Formula & Symmetry & Case & Theory & Remark & Result & measured \\
\hline
Sn7Si & P3m1 & - & MACE-MPA-0+D3(BJ) (machine-learned potential) & - & mean atomic volume 32.2 Å³/atom & - \\
wurtzite InP & P63mc & +1% biaxial strain in the (0001) plane & PET-OMAD-S+D3(BJ) (machine-learned potential) & - & mean atomic volume 25.0 Å³/atom & unstrained InP (F-43m): volume = 25.41 Å³/atom (diffraction) \\
tetragonal manganese disilicide (MnSi$_{2}$) & I4/mmm & - & revPBE & doubtful: it includes the strain energy of another functional's geometry & energy difference ΔE with respect to the I4/mcm phase -80.79 meV/atom & - \\
gallium monoselenide (GaSe) & - & 2D sheet & PBE0@PBE & - & calculated band gap 3.48 eV & - \\